- ordered CdSe0.5Te0.5 (P3m1), under biaxial strain of +2% in the (11-20) plane: HSE06 computed lowest direct band-gap energy E_dir 0.842 eV, energy difference ΔE with respect to the unstrained lattice 4.965 meV per atom, mean biaxial stress (tension positive) 1.368 GPa
- Ba2MgSe2F2 (P-4m2), lattice fixed to that of Ba2CdSe2F2: HSE06 computed lowest direct band-gap energy E_dir 3.517 eV
- AsOF (P21), under biaxial strain of -0.5% in the (010) plane: HSE06+D3(BJ) computed lowest direct band-gap energy E_dir 5.634 eV
- C2H4N2Te2 (P21/c): HSE06+D3 computed lowest direct band-gap energy E_dir 1.918 eV
- C22H14 (P-1), at 0.5 GPa: HSE06+D3 computed lowest direct band-gap energy E_dir 1.199 eV; vs experimental value: C22H14 (P-1) at ambient pressure: optical gap 1.84 eV (single crystal, 20 K, transmission EELS)
- FeSbSe (P21/c): HSE06 computed lowest direct band-gap energy E_dir 1.532 eV
- Ga2SeTe2 (Imm2), under uniaxial strain of +0.75% in the [100] direction: TASK computed lowest direct band-gap energy E_dir 2.143 eV; vs experimental value: unstrained Ga2SeTe2 (defect zincblende, vacancies without long-range order, F-43m): band gap 1.27 eV (optical transmission and reflectance)
- ordered Ga0.625Al0.375Te0.375Se0.625 (P3m1), 0.5 GPa: HSE06+D3 computed lowest direct band-gap energy E_dir 1.335 eV, reciprocal of the direction-averaged inverse hole effective mass 0.294 m_0
- ordered SrSi0.5Ge0.5H6 (R-3m), under biaxial strain of +1.2% in the (0001) plane: GLLB-SC computed lowest direct band-gap energy E_dir 4.036 eV
- GeS (Imma), 1.5 GPa: HSE06+D3(BJ) computed lowest direct band-gap energy E_dir 1.042 eV; vs experimental value: GeS (Pnma) at ambient pressure: smallest direct gap 1.7 eV (single crystal, 20 K, photoreflectance)
- C4H4O2 (P21), +1% biaxial strain in the (001) plane: r2SCAN+D3(BJ) computed lowest direct band-gap energy E_dir 3.919 eV
- Sc3O4At (P4/mmm): HSE06 computed lowest direct band-gap energy E_dir 2.917 eV, median optical excitation energy 7.785 eV
- Ba2MgN6Si6O6 (R-3): HSE06 computed lowest direct band-gap energy E_dir 5.822 eV
- MgCu2GeSe4 (I-4): optB88-vdW computed lowest direct band-gap energy E_dir 0.375 eV
- LuOF (R-3m), on the lattice of DyOF: PBEsol computed lowest direct band-gap energy E_dir 4.805 eV
- ordered PbZr0.5Ti0.5N2 (P4mm), lattice fixed to that of Ba2ZrTiN4: LDA computed lowest direct band-gap energy E_dir 0.486 eV
- GaBN2 (P-4m2), +2% uniaxial strain along [110]: SCAN+rVV10 computed lowest direct band-gap energy E_dir 3.826 eV
- α-B (R-3m), under uniaxial strain of -1.6% in the [11-20] direction: HSE06 computed lowest direct band-gap energy E_dir 2.314 eV, reciprocal of the direction-averaged inverse hole effective mass 0.266 m_0, energy difference ΔE with respect to the unstrained lattice 2.866 meV per atom, uniaxial stress σ (positive in tension) -8.059 GPa; vs experimental value: B (amorphous): smallest direct gap 1.38 eV (film, from spectral dependence of imaginary permittivity, optical constants); unstrained B (β-rhombohedral, R-3m): hole mass 1.8 m_e
- C14H22Cl2Cu2N4O2 (P-1), at 6 GPa: rVV10 (remark: doubtful: the cell isn't fully relaxed) computed lowest direct band-gap energy E_dir 0.836 eV
- ordered BaTe0.5Se0.5 (P4/mmm): SCAN0 computed lowest direct band-gap energy E_dir 2.536 eV
- Mg2Zn4SeTe5 (P3m1): vdW-DF-C09 computed lowest direct band-gap energy E_dir 0.864 eV
- ZrSnPtS6 (P3m1), biaxially strained by +1% in the (0001) plane, cell otherwise fixed: r2SCAN+D3(BJ) computed lowest direct band-gap energy E_dir 1.470 eV
- C38H40Cl6N6O2S2 (P-1), 2 GPa: HSE06+D3(BJ) computed lowest direct band-gap energy E_dir 1.006 eV, reciprocal of the direction-averaged inverse hole effective mass 0.819 m_0
- Au2WS4 (I-42m): HSE06 computed lowest direct band-gap energy E_dir 1.791 eV
- Tl2SnBr6 (Fm-3m), lattice fixed to that of Tl2SnCl6: HSE06 computed lowest direct band-gap energy E_dir 1.826 eV
- 21H-SiC (P3m1), -2% biaxial strain in the (0001) plane: r2SCAN+D3(BJ) computed lowest direct band-gap energy E_dir 3.110 eV; vs experimental value: unstrained SiC (3C, F-43m): smallest direct gap 6.0 eV (298 K)
- Tl2RbAsF6 (Fm-3m): HSEsol computed lowest direct band-gap energy E_dir 3.861 eV, median optical excitation energy 8.944 eV
- TiCl2 (Fmm2): r2SCAN+D3(BJ) computed lowest direct band-gap energy E_dir 1.086 eV
- C18H4I4N4S4 (P-1), 2 GPa: HSE06+D3 computed lowest direct band-gap energy E_dir 2.085 eV, reciprocal of the direction-averaged inverse hole effective mass 2.382 m_0
- C7H4Cl2O (P21), +1.5% biaxial strain in the (001) plane: HSE06+D3 computed lowest direct band-gap energy E_dir 3.878 eV, energy difference ΔE with respect to the unstrained lattice 0.019 meV per atom, mean biaxial stress (tension positive) 0.236 GPa
- Ruddlesden-Popper Ba2SnO4: r2SCANh computed lowest direct band-gap energy E_dir 4.685 eV, median optical excitation energy 10.11 eV
- α-As2Te3 (C2/m), +3% uniaxial strain along [001]: MVS computed lowest direct band-gap energy E_dir 0.922 eV; vs experimental value: unstrained As2Te3 (C2/m): band gap 1.0 eV (298 K)